Computed values

SnTaNbO6 (space group Cm)
functional: MACE-MPA-0 (machine-learned potential)
V/N: 15.3 Å^3/atom

RuPdP (space group F-43m), (110) surface plane, 3.9 Å film
functional: HSE06
N(E) within ~0.2 eV of EF: 0.458 states/eV per atom

BaSrW2O8 (space group I-4)
functional: HSE06
theoretical electronic band gap: 5.64 eV

Mg2AgGaS4 (space group I-42m)
functional: LDA
directional harmonic mean hole mass ⟨1/mh*⟩⁻¹: 1.859 mₑ

Zr2NiCu (space group P21/m)
functional: PBEsol
N(E) within ~0.2 eV of EF: 0.844 states/eV per atom
G_VRH: 43.48 GPa
Hill-averaged Young's modulus: 117.8 GPa
ν_VRH: 0.355
longitudinal sound velocity vl (polycrystalline): 5.029 km/s
transverse elastic wave velocity in the polycrystal: 2.387 km/s

rutile tin(IV) oxide, Cr_Sn, 1 in 8
functional: PBEsol+U
total spin magnetic moment of the cell: 2 μB
highest spin moment of any atom: 2.217 μB

Mg3N2 (space group P63/mmc)
functional: M11
theoretical widest DOS gap near the Fermi level EF: 7.969 eV
theoretical electronic gap between occupied and empty levels: 7.969 eV
expt.: Mg3N2 (Ia-3): band gap = 2.8 eV

silver aluminium oxide (space group I-42d), (110) surface plane, 10.5 Å film
functional: HSE06
theoretical electronic band gap: 2.50 eV
expt.: bulk AgAlO2 (orthorhombic β, Pna21): band gap = 2.95 eV

Ti4MoCo3 (space group P4/mmm)
functional: HSE06
remark: doubtful: it includes the strain energy of another functional's geometry
ΔHf: -0.09 eV atom⁻¹

ScBiO3 (space group P21/c)
functional: HISS
theoretical electronic band gap: 4.46 eV

ScPdGa, (001) film, about 8 Å thick, with In for the outermost Ga
functional: HSE06
theoretical electronic band gap: 0.00 eV

CoO8Cl2 (space group R-3), atomically thin sheet, 2 layers
functional: HSE06
net magnetization: 0.27 Bohr magnetons per atom

Nb5Ru6Pd (space group Immm)
functional: HSE06
theoretical electronic band gap: 0.00 eV

CoNiAs (space group F-43m), (110) surface, 3.8 Å film
functional: WC
N(E) within ~0.2 eV of EF: 1.135 states/eV per atom

Y3PtAl3Ge2 (space group P-62m), (10-10) surface plane, 12.0 Å film
functional: r²SCAN
vacuum work function: 3.01 eV

scheelite-type strontium chromate(VI), substitutional vanadium on the Cr site, 1 in 4
functional: r²SCAN
theoretical widest DOS gap near the Fermi level EF: 2.426 eV
theoretical electronic gap between occupied and empty levels: 0.107 eV
expt.: undoped SrCrO4 (P21/c): band gap = 2.44 eV (powder, UV-visible diffuse reflectance)